Computed values

defect chalcopyrite cadmium gallium selenide, -1% equibiaxial strain in (001)
functional: PET-OMat-S+D3(BJ) (machine-learned potential)
mean atomic volume: 25.3 Å³/atom
experiment: unstrained CdGa2Se4 (I-4): volume 25.28 Å³/atom (diffraction)

ordered Zr0.5Ti0.5O2 (space group Pmmm), +1% [001] uniaxial strain
functional: PET-MAD-S 1.6 (machine-learned potential)
mean atomic volume: 11.8 Å³/atom